Calculated properties

When monoclinic C12F8N4S2 (space group C2/m, #12) (at 3 GPa) is calculated with rVV10, the volume per atom is 11.2 Å³/atom.

When monoclinic InLa4Sn3Zn4 (space group Pm, #6) is calculated with DFT (r2SCAN), the volume per atom is 25.6 Å³/atom.

We ran DFT-PBEsol on monoclinic MgPbSn2Te4 (space group P2/m, #10) and found that its volume per atom is 30.5 Å³/atom.

When Fr3RbCu4 (space group Pmmm) (-1% biaxial strain in the (001) plane) is calculated with vdW-DF2, the volume per atom is 44.6 Å³/atom.

We ran SevenNet-l3i5 (machine-learned potential) on orthorhombic MnSb (space group Cmcm, #63) and found that its volume per atom is 20.4 Å³/atom. In experiments on MnSb (P63/mmc), the volume is 21.57 Å³/atom (diffraction).

We ran DFT-PBEsol on tetragonal Se4SnTl2Zn (space group I-42m, #121) and found that its volume per atom is 26.1 Å³/atom.

We ran DFT-PBEsol on tetragonal BaMgNi5P2 (space group P4/mmm, #123) and found that its volume per atom is 15.2 Å³/atom.

When TaSiC2 (space group Pmm2) is calculated with r²SCAN+rVV10, the volume per atom is 11.5 Å³/atom.

When orthorhombic AsGa4PSb2 (space group Amm2, #38) is calculated with DFT (r2SCAN), the volume per atom is 25.0 Å³/atom.

When Ag2HfTeO6 (space group R3) is calculated with DFT-PBEsol, the volume per atom is 13.6 Å³/atom.

We ran DFT (r2SCAN) on HfTi7O16 (space group P1) and found that its volume per atom is 11.0 Å³/atom.

When tetragonal Cr3Rh4 (space group I4/mmm, #139) (-1.5% biaxial strain in the (001) plane) is calculated with DFT-PBEsol, the volume per atom is 12.4 Å³/atom.

We ran DFT-PBEsol on rhombohedral In4Ir3 (space group R-3m, #166) and found that its volume per atom is 18.3 Å³/atom.

When rhombohedral BrCl2Rb (space group R-3m, #166) (-2% biaxial strain in the (0001) plane) is calculated with DFT (LDA), the volume per atom is 26.3 Å³/atom.

When COS (space group R3m) (+1% biaxial strain in the (10-10) plane) is calculated with DFT (LDA), the volume per atom is 18.0 Å³/atom.

We ran DFT (r2SCAN) on K2BaMnV2O8 (space group P-3m1) (+1% biaxial strain in the (11-20) plane) and found that its volume per atom is 15.0 Å³/atom. Measurements on unstrained K2BaMnV2O8 (P-3m1) find a volume of 15.02 Å³/atom (293 K, diffraction).

We ran hybrid DFT (HSE06) on cubic OTi3Zr (space group Pm-3m, #221) and found that its volume per atom is 15.1 Å³/atom.

When orthorhombic Hf3NbO8 (space group Cmmm, #65) (-2% uniaxial strain along [001]) is calculated with DFT (r2SCAN), the volume per atom is 10.6 Å³/atom.

When trigonal As2O6Pb (space group P-31m, #162) is calculated with DFT (r2SCAN), the volume per atom is 12.7 Å³/atom.

When YHfTaO6 (space group P-31c) is calculated with SevenNet-l3i5 (machine-learned potential), the volume per atom is 13.5 Å³/atom.

When trigonal Ga3In5Se4Te4 (space group P3m1, #156) is calculated with rev-vdW-DF2, the volume per atom is 31.0 Å³/atom.

When CrCo2 (space group Cmcm) (+2% biaxial strain in the (001) plane) is calculated with r²SCAN+rVV10, the volume per atom is 10.5 Å³/atom.

We ran PET-MAD-S 1.6 (machine-learned potential) on cubic Cu4MgTa (space group F-43m, #216) (+1.5% biaxial strain in the (001) plane) and found that its volume per atom is 13.7 Å³/atom.

When monoclinic Ge2Ni3Ru3Si2 (space group Cm, #8) (-1% biaxial strain in the (010) plane) is calculated with SevenNet-l3i5 (machine-learned potential), the volume per atom is 14.2 Å³/atom.